{"formula": "MgNiPtO4", "sg": "Imma", "xc": "r²SCAN+U", "calculated band gap [eV]": 2.40}
{"formula": "NaBiTc2O6", "sg": "R3", "xc": "r²SCAN+rVV10", "energy of formation [eV per atom]": -1.66}
{"formula": "orthorhombic elemental iodine", "sg": "Pnma, no. 62", "xc": "r²SCAN+rVV10", "net moment [μB per atom]": 0.00}
{"formula": "rhombohedral V2Pb2BaO8", "sg": "R-3m, no. 166", "xc": "DFT-r2SCAN", "energy of formation [eV per atom]": -2.42}
{"formula": "Li3PS4", "sg": "Pmn21", "xc": "G₀W₀@r²SCAN, before the exciton", "calculated band gap by G0W0, before the exciton [eV]": 4.96}
{"formula": "Mn6FeCo3", "sg": "P4/nmm", "xc": "DFT-r2SCAN", "energy of formation [eV per atom]": -0.15}
{"formula": "trigonal Ag12Te5S2", "sg": "P-3m1, no. 164", "xc": "DFT-PBE", "net moment [μB per atom]": 0.00}
{"formula": "hexagonal SrNaAs", "sg": "P-62m, no. 189", "xc": "DFT-r2SCAN", "electronic permittivity by r2SCAN": 7.28}
{"formula": "tetragonal In8RhY2", "sg": "P4/mmm, no. 123", "xc": "DFT-r2SCAN", "energy of formation [eV per atom]": -0.54}
{"formula": "CsBaF3", "sg": "Pnma", "xc": "G₀W₀@r²SCAN", "least direct gap by G0W0 from r2SCAN [eV]": 9.48, "excess of the least direct gap over the band gap by G0W0 from r2SCAN [eV]": 0.00}
{"formula": "monoclinic IrNiSr2O6", "sg": "C2/m, no. 12", "xc": "DFT-r2SCAN", "largest atomic moment [μB]": 1.62, "magnetisation [T]": 0.00, "lead of parallel spins over the best other order [meV per magnetic atom]": -7}
{"formula": "LiFeW3Cl12", "sg": "P312", "case": "element: W", "xc": "PBEsol+U+V", "mean U by linear response [eV]": 3.07, "mean V to the ligands by linear response [eV]": 0.19, "d share of the valence-band top by PBEsol+U+V [%]": 60}
{"formula": "triclinic CdGe2P2", "sg": "P1, no. 1", "xc": "DFT-r2SCAN", "density [g/cm³]": 4.70, "energy above competing phases [meV/atom]": 21, "cohesive energy [eV/atom]": 3.24}
{"formula": "hexagonal Be2Eu3Si4", "sg": "P-62m, no. 189", "xc": "DFT-r2SCAN", "volume [Å³ per atom]": 20.0}
{"formula": "orthorhombic AuV3C", "sg": "Cmcm, no. 63", "xc": "DFT-r2SCAN", "energy of formation [eV per atom]": -0.31}
{"formula": "rhombohedral CdNaCl3", "sg": "R-3, no. 148", "case": "spin-unpolarized", "xc": "r²SCAN+rVV10", "density [g/cm³]": 3.32, "cohesive energy [eV/atom]": 2.99}
{"formula": "monoclinic Bi3GdO6", "sg": "P2/c, no. 13", "xc": "DFT-r2SCAN", "energy of formation [eV per atom]": -1.89}
{"formula": "anti-CdI2-type Ti2O", "sg": "P-3m1", "measured": "density 5 g/cm³ (hexagonal, X-ray density)", "xc": "DFT-PBE", "density [g/cm³]": 5.02, "energy above competing phases [meV/atom]": -31, "cohesive energy [eV/atom]": 6.36, "states at Fermi level [per eV per atom]": 0.34}
{"formula": "MnCrO4", "sg": "P2/c", "measured": "Mn0.5Cr0.5O2 (alloy, orthorhombically distorted rutile, CaCl2 type, Pnnm): saturation moment per atom 0.107 μB", "xc": "r²SCANh", "largest atomic moment [μB]": 2.52, "magnetisation [T]": 0.00, "lead of parallel spins over the best other order [meV per magnetic atom]": -5}
{"formula": "cristobalite-type BAsO4", "sg": "I-4", "measured": "volume 11.26 Å³/atom (diffraction)", "xc": "DFT-r2SCAN", "volume [Å³ per atom]": 11.4}
{"formula": "trigonal PdMn2F6", "sg": "P-31m, no. 162", "xc": "DFT-r2SCAN", "density [g/cm³]": 4.66, "energy above competing phases [meV/atom]": 136, "cohesive energy [eV/atom]": 4.15}
{"formula": "orthorhombic GaMgAgF6", "sg": "Imma, no. 74", "xc": "DFT-HSE06", "calculated least direct gap [eV]": 4.88}
{"formula": "KRh2P2", "sg": "I4/mmm", "xc": "DFT-r2SCAN", "density [g/cm³]": 5.09, "energy above competing phases [meV/atom]": -99, "cohesive energy [eV/atom]": 4.55, "states at Fermi level [per eV per atom]": 0.27}
{"formula": "cubic Hg3CuTe4", "sg": "P-43m, no. 215", "xc": "DFT-r2SCAN", "energy of formation [eV per atom]": -0.15}